DFT results

## orthorhombic Y3Ni2Si2 (Immm), (010) surface, film thickness 8.1 Å
DFT (PBEsol) results
D(E) averaged from about 0.2 eV below to about 0.2 eV above EF: 0.956 states/eV per atom

## orthorhombic SrO3 (Aea2)
DFT (PBEsol) results
harmonic average of the effective mass of holes over crystal directions: 2.029 m₀
Voigt–Reuss–Hill shear modulus: 18.00 GPa
E_VRH: 49.32 GPa
Poisson's ratio νH in the Hill approximation: 0.370
longitudinal acoustic velocity (polycrystalline average): 4.663 km/s

## orthorhombic strontium trisulfide (SrS3) (Aea2), (010) surface, film thickness 12.1 Å
DFT (PBEsol) results
surface energy σ: 0.30 J/m^2

## hexagonal scandium antimonide (ScSb) (P6_3/mmc), neutral vacancy on the antimony sublattice (VSb) (site 1 of 2), 32-site supercell
r²SCAN+SOC results
D(E) averaged from about 0.4 eV below to about 0.4 eV above EF: 0.350 states/eV per atom

## orthorhombic InGa3Al3Sb7 (Imm2)
M06-2X results
computed width of the largest electronic gap close to EF: 3.229 eV
computed highest occupied to lowest unoccupied eigenvalue gap: 3.229 eV

## orthorhombic CuGa2AsSe2 (Cmc2_1)
DFT (PBEsol) results
computed band-gap energy: 0.18 eV

## RbKSc2As2O (I4mm), (100) surface, 10.8 Å film
HSE12s results
electron work function: 2.92 eV

## Ta3NbIr5 (Imm2)
DFT (PBEsol) results
D(E) averaged from about 0.4 eV below to about 0.4 eV above EF: 0.654 states/eV per atom
ΔH_mix relative to Ta4Ir5 (I4/mmm) and Nb4Ir5 (I4/mmm): -0.514 meV atom⁻¹

## D03 Fe3Ge
optB88-vdW results
D(E) averaged from about 0.4 eV below to about 0.4 eV above EF: 0.934 states/eV per atom
spin polarisation in the vicinity of the Fermi level: -7.47 %
largest atomic spin magnetic moment: 2.536 μB
lab value: Fe3Ge (Pm-3m): ordered moment = 2.2 μB (for Fe, by magnetisation measurements)

## Hf2ZrNi2Pd2As4 (Fmm2)
PBEsol+DMFT results
largest long-lived d-shell local moment in the paramagnetic state: 0.000 μB
maximum equal-time d-shell moment: 0.998 μB

## rhombohedral lead hafnate (PbHfO3) (R-3), (10-11) surface, film thickness 13.9 Å
HISS results
computed smallest direct gap: 3.877 eV
lab value: bulk PbHfO3 (perovskite, Pbam): band gap = 3.4 eV (optical measurement)

## tetragonal La2NBi (P4/nmm), (100) surface, film thickness 11.9 Å
r²SCAN+SOC results
D(E) averaged from about 0.2 eV below to about 0.2 eV above EF: 0.184 states/eV per atom

## monoclinic Ta2Nb4As3P3 (C2), germanium dopant on a phosphorus site (GeP) (next to 3 Nb and 3 Ta), 1 in every 9 substituted
r2SCAN meta-GGA results
lattice parameter along the a axis: 4.814 Å
lattice constant b: 11.59 Å
length of lattice vector c: 7.588 Å
⟨dNN⟩ (dopant site, 6-fold coordination): 2.612 Å
per-atom volume change ΔV/V0: 0.549 %

## PdNiGeSi (Pmn21)
PET-OMat-S (machine-learned potential) results
Voigt–Reuss–Hill shear modulus: 49.80 GPa
E_VRH: 133.1 GPa
Poisson's ratio νH in the Hill approximation: 0.337
longitudinal acoustic velocity (polycrystalline average): 5.141 km/s
aggregate shear-wave velocity VS: 2.550 km/s
θD^el: 350.1 K

## Sc3HfC2S2 (P3m1)
r²SCAN+D3(BJ)+SOC results
D(E) averaged from about 0.2 eV below to about 0.2 eV above EF: 0.258 states/eV per atom

## cubic barium hexaboride (BaB6) (Pm-3m), neutral interstitial boron (B_i), in the boron-rich limit, using a cell of 28 atoms
HSE06 hybrid DFT results
remark: doubtful: it includes the strain energy of another functional's geometry
defect formation energy: 4.03 eV

## Zr3TiN4 (Cmmm), neutral N interstitial, 32-atom cell
DFT-LDA results
D(E) averaged from about 0.4 eV below to about 0.4 eV above EF: 0.336 states/eV per atom

## orthorhombic trimanganese carbide (Mn3C) (Pnma)
PBEsol+DMFT results
largest long-lived d-shell local moment in the paramagnetic state: 0.541 μB
maximum equal-time d-shell moment: 2.049 μB
QP mass enhancement: 1.538

## tetragonal BaCu2O2 (I4_1/amd)
r2SCAN meta-GGA results
enthalpy of formation: -1.52 eV/atom

## monoclinic Pd5Al6 (C2/m), silicon dopant on an aluminum site (SiAl) (12-fold site), 1 in every 30 substituted
r2SCAN meta-GGA results
ΔE_sub: 1.02 eV

## Zr3Ge2 (P4/mbm), Hf substituting for Zr (6-fold site), 8.33% Hf
r2SCAN meta-GGA results
lattice parameter along the a axis: 7.207 Å
length of lattice vector c: 3.740 Å
⟨dNN⟩ (dopant site, 6-fold coordination): 2.829 Å
per-atom volume change ΔV/V0: -0.349 %

## tetragonal Sn14SiC (I-42m)
BEEF-vdW results
remark: doubtful: it includes the strain energy of another functional's geometry
ΔH_mix relative to Sn7Si (P-4m2) and Sn7C (P-4m2): -16.34 meV atom⁻¹

## ZrTiAs, (100)-oriented slab, ca. 8 Å thick, outermost titanium exchanged for tantalum
r2SCAN meta-GGA results
computed band-gap energy: 0.00 eV

## tetragonal Co4Ni3Ag (P-4m2), neutral vacancy on the cobalt sublattice (VCo) (site 1 of 3), pure-element reservoirs, 32-atom supercell
SevenNet-l3i5 (machine-learned potential) results
defect formation energy: 1.70 eV

## tetragonal NbPt6Sn (P4/mmm), neutral hydrogen interstitial (H_i), 32-site supercell
HSE12s results
D(E) averaged from about 0.4 eV below to about 0.4 eV above EF: 0.444 states/eV per atom

## orthorhombic FePd3Cu (Cmcm)
EAM (force field) results
Voigt–Reuss–Hill shear modulus: 48.75 GPa
E_VRH: 133.4 GPa
Poisson's ratio νH in the Hill approximation: 0.368
longitudinal acoustic velocity (polycrystalline average): 4.687 km/s
aggregate shear-wave velocity VS: 2.139 km/s
θD^el: 300.2 K

## hexagonal Ni2InBi (P-6m2), tin dopant on a bismuth site (SnBi) (site 1 of 2), 1 in every 9 substituted
DFT (PBEsol) results
ΔE_sub: -0.69 eV

## tetragonal CaRu4Sn6 (I-42m), (001) surface, film thickness 4.9 Å
r²SCAN+SOC results
remark: doubtful
D(E) averaged from about 0.2 eV below to about 0.2 eV above EF: 1.013 states/eV per atom

## tetragonal Ag12InSn2 (I4/m)
SCAN+rVV10 results
remark: doubtful: it includes the strain energy of another functional's geometry
enthalpy of formation: 0.00 eV/atom

## tetragonal Ca3Ag2Zn (P4/mmm), scandium dopant on a calcium site (ScCa) (next to 4 Ag and 4 Zn), 1 in every 12 substituted
DFT-LDA results
remark: doubtful: it includes the strain energy of another functional's geometry
ΔE_sub: -0.20 eV

## orthorhombic indium vanadate (InVO4) (Cmcm), palladium dopant on a vanadium site (Pd_V), 1 in every 6 substituted
DFT (PBEsol) results
ΔE_sub: 10.85 eV

## γ-titanium aluminide, tantalum dopant on a titanium site (TaTi), 1 in every 16 substituted
SOGGA results
D(E) averaged from about 0.4 eV below to about 0.4 eV above EF: 0.861 states/eV per atom